NbRu2Ir (Fm-3m) | PW91 | enthalpy of formation 0.14 eV per atom
rhombohedral As1 Ga5 P4 (R3m, #160) | LDA | lattice constant a 3.846 Å | unit cell dimension c 47.11 Å | D_calc 4.519 g/cm³ | mean nearest-neighbour distance 2.343 Å
tetragonal Hf1 O8 Si1 Zr2 (P-4m2, #115) | MACE-MPA-0 (machine-learned potential) (remark: without LO-TO splitting) | highest Γ-point phonon frequency 704 cm^-1
cubic Mn1 Mo1 (Pm-3m, #221) | optB86b-vdW | density of electronic states g(E) within roughly 0.2 eV on either side of the Fermi level 1.488 states/eV per atom | mean Fermi speed 3.356 10⁵ m/s
rhombohedral Al1 As4 Ga6 P3 (R3m, #160), +1.5% uniaxial strain parallel to [11-20] | PBEsol | volume per atom 21.7 Å^3/atom
TaRuN2 (P-6) | rev-vdW-DF2 | density of electronic states g(E) within roughly 0.4 eV on either side of the Fermi level 0.714 states/eV per atom
Mo1 Se3 Te1 W1, freestanding sheet | PBE | hole effective mass (harmonic mean over directions) 0.572 m0
InN (F-43m), +2% uniaxial strain along [111] | SCAN | volume per atom 15.7 Å^3/atom [lab value: unstrained InN (P63mc): volume = 15.39 Å³/atom (diffraction)]